DFT results

| crystal | space group | case | method | remark | static dielectric constant κ | measured |
|---|---|---|---|---|---|---|
| BeCd4S5 | I-4 | at 1 GPa | r2SCAN | - | 8.9 | - |
| Mg2C | Fm-3m | +3% biaxial strain in the (001) plane | r2SCAN | - | 17.4 | - |
| RbGaH₄ | F-43m, No. 216 | - | GAM | - | 6.0 | - |
| RhSc₃S₆ | R-3, No. 148 | - | PBEsol | doubtful | 24.3 | - |
| NaCa₄B₃N₆ | Im-3m, No. 229 | - | PBEsol | - | 16.3 | - |
| CdSiF₆ | Fm-3m, No. 225 | P = 16 GPa | r2SCAN | - | 3.9 | - |
| rock salt burnt lime | Fm-3m, No. 225 | -0.8% (111) biaxial strain | N12 | - | 15.7 | unstrained CaO (Fm-3m): static permittivity 11.8 (283 K, at 2 MHz) |
| NbRhPb | F-43m | - | PBEsol | doubtful | 35.6 | - |
| LaCO₃F | P-62m, No. 189 | - | PBEsol | - | 14.1 | - |
| LiTaOsSi | F-43m, No. 216 | - | PBEsol | - | 35.5 | - |
| AgInGeTeS₃ | P1, No. 1 | - | PBEsol | doubtful | 11.3 | - |
| LuTaO4 | I41/a | - | PBEsol | - | 26.1 | LuTaO4 (M'-type fergusonite, P2/a, P2/c): static permittivity 16.2 (ceramic, 300 K, infrared reflectivity fit) |
| chalcopyrite-type zinc silicon diphosphide | - | P = 5 GPa | r2SCAN | - | 11.0 | ZnSiP2 (I-42d) at ambient pressure: static permittivity 11.52 (average over crystal directions) |
| Sr2SeH2 | I4/mmm | - | r2SCAN+D3(BJ) | - | 11.6 | - |
| MgHfIrTl | F-43m, No. 216 | - | PBEsol | doubtful | 37.3 | - |
| tetragonal barium tungsten oxide | - | - | r2SCAN | - | 8.7 | static permittivity 8 (ceramic, microwave frequency) |
| NaInS₂ | P-3m1, No. 164 | - | PBEsol | - | 14.0 | - |
| BaLa₂HfO₆ | R3, No. 146 | lattice fixed to that of SrLa₂HfO₆ | PBEsol | - | 17.1 | - |
| MgCdZnS₃ | R3m, No. 160 | uniaxial strain ε = +1% along [11-20] | r2SCAN | - | 8.1 | - |
| In₂GaAl₂N₅ | I-4m2, No. 119 | - | PBEsol | doubtful | 11.2 | - |
| BaSnO₃ (barium metastannate) | R-3, No. 148 | - | r2SCAN+D3(BJ)-ATM | - | 12.2 | BaSnO3 (perovskite, Pm-3m): static permittivity 20 (ceramic, 293 K, at 1 MHz) |
| Ag₂H₆N₂IBr | Pm, No. 6 | - | PBEsol | - | 7.1 | - |
| zinc-blende AlP | F-43m | +3.6% uniaxial strain along [111], other dimensions held | LDA | - | 10.8 | unstrained AlP (zincblende, F-43m): static permittivity 9.8 |
| Sn₂SeS₃ | R-3m, No. 166 | +2.4% (0001) biaxial strain | r2SCAN | doubtful | 13.7 | - |
| vacancy-ordered double perovskite rubidium hexachlorostannate(IV) | - | [001] axis strained by +2%, remaining dimensions unchanged | r2SCAN+D3(BJ) | - | 6.2 | - |
| Ti3N2O3 | Cmcm | - | PBEsol | - | 40.5 | - |
| Al3GaP4 | Amm2 | - | PBEsol | - | 10.8 | - |
| BaAl₂O₄ (barium aluminum oxide) | Ama2, No. 40 | under biaxial strain of +2% in the (001) plane, other dimensions fixed | r2SCAN | - | 13.1 | - |
| LuF3 | P-3m1 | - | PBEsol | - | 11.2 | LuF3 (Pnma): static permittivity 9.093 (along a, 295 K, polarized infrared reflectance) |
| C | Fd-3m | - | PBEsol | - | 5.9 | static permittivity 5.7 (cubic) |
| K₅LiO₂Po | P4/mmm, No. 123 | - | r2SCAN | - | 7.3 | - |
| FrCdCl₃ | Pm-3m, No. 221 | - | SG4 | - | 11.7 | - |